Formula & Symmetry & Case & Theory & Remark & Result & expt. \\
\hline
hcp Ru & P63/mmc & -0.8% biaxial strain in the (10-10) plane & EAM (force field) & - & E(ε) − E(0) 4.026 meV/atom; mean biaxial stress (tension positive) -6.264 GPa & - \\
GaIn3O6 & R3 & - & MS2 & doubtful: it includes the strain energy of another functional's geometry & formation energy per atom -1.68 eV per atom & - \\
KLaCr2O6 & P4/mmm & at a pressure of 8 GPa & PBE & - & volume 10.9 Å^3/atom & - \\
AgAuRe2O8 & I-4 & - & PBE & doubtful & harmonic mean of the directional hole effective masses 2.378 m₀ & - \\
RbK2Ni3F9 & P63/mmc & - & PBE+U & - & largest on-site spin moment 1.830 Bohr magnetons & - \\
MgTlH3 & Pm-3m & biaxial ε∥ = +3%, (110) plane & LDA & - & calculated minimum vertical band gap 2.618 eV & - \\
Sr4Fe4O11 & Cmmm & [001] axis strained uniaxially by -3% & MACE-MPA-0 (machine-learned potential) & - & volume 12.6 Å^3/atom & unstrained Sr4Fe4O11 (Cmmm): volume = 12.17 Å³/atom (diffraction) \\
AgCu2Al3 & P2/m & shear strain of +2.25% between the [100] and [010] directions & PBEsol & doubtful & τ 0.716 GPa & - \\
GeBi2Te4 & - & sheet & PBE & - & harmonic mean of the directional hole effective masses 0.580 m₀ & - \\
Sn3S5Se & P3m1 & - & GW (G0W0@PBE) & - & calculated energy band gap 1.46 eV & - \\
wurtzite zinc sulphide & - & - & LDA & - & lowest optical phonon frequency at Γ (imaginary shown as negative) 70.91 1/cm & - \\
LaYSc2O6 & R32 & - & PBE & - & unit cell dimension a 5.727 Å; c lattice constant 13.85 Å; mass per unit volume 5.238 g/cc; ⟨dNN⟩ 2.133 Å; shortest Sc–neighbor distance in the first coordination shell 2.086 Å; maximum first-shell bond length around scandium 2.116 Å & - \\
KPtS6I & P312 & +0.75% biaxial strain in the (10-10) plane & PBE & - & mean density of states in a window of roughly ±0.2 eV centred on EF 0.837 states/eV per atom & - \\
Hf3Si3N8 & R3 & - & PBEsol & - & CBM effective mass 1.00 m₀ & - \\
K2CdZnP2 & P-6m2 & using the K2CdZnAs2 cell parameters & r2SCAN0 & - & calculated minimum vertical band gap 1.643 eV & - \\
Ge4Se3Te & Pm & (001) in-plane biaxial strain of -3%, no out-of-plane cell relaxation & rev-vdW-DF2 & - & E(ε) − E(0) 15.41 meV/atom; mean biaxial stress (tension positive) -3.509 GPa & - \\